Calculated properties

- AlCuHf$_{4}$ in P4/mmm: LDA electronic density of states near the Fermi level (within about 0.2 eV) 0.806 states/eV per atom
- Pt$_{5}$W in P4/mmm: r2SCAN formation energy from the elements -0.1 eV per atom
- Hg2SeTe in I-42m: TM (remark: doubtful: it includes the strain energy of another functional's geometry) formation energy from the elements -0.1 eV per atom
- hcp La in P6$_{3}$/mmc: HSE12s volume 40 Å³ per atom [measured: La (Fm-3m): volume 37.30 Å³/atom (diffraction)]
- Fe$_{3}$N$_{2}$ in I4/mmm: OFR2 electronic density of states near the Fermi level (within about 0.2 eV) 0.737 states/eV per atom, degree of spin polarisation around E$_{F}$ -37.33 %, largest local spin magnetic moment μ$_{spin}$ 2.318 Bohr magnetons
- AlNiF$_{6}$ in R-3: optB88-vdW calculated band gap E$_{g}$ 0.0 eV
- C$_{2}$Cl$_{4}$N$_{3}$P in Cmcm, under 6 GPa: evGW0@PBEsol calculated E$_{g}$ (direct) 5.538 eV
- Al$_{8}$Au in I4/mmm, biaxial ε$_{∥}$ = +1.5%, (100) plane: PBEsol electronic density of states near the Fermi level (within about 0.2 eV) 0.339 states/eV per atom, strain energy 3.838 meV atom⁻¹, average in-plane stress (σ$_{xx}$ + σ$_{yy}$)/2 (tensile > 0) 2.407 GPa
- Cu$_{2}$Co$_{2}$MoTa$_{3}$ in P4mm: HSE06 formation energy from the elements 0.1 eV per atom
- Na2FeBr4 in Cmmm, spins parallel: PBEsol degree of spin polarisation around E$_{F}$ -99.97 %, largest local spin magnetic moment μ$_{spin}$ 3.467 Bohr magnetons
- B$_{3}$Al$_{5}$As$_{3}$Sb$_{5}$ in R3m: PET-MAD-S 1.6 (machine-learned potential) volume 23 Å³ per atom
- CuAg$_{3}$Br$_{8}$ in R-3m, under 4 GPa: r2SCAN electronic density of states near the Fermi level (within about 0.4 eV) 0.756 states/eV per atom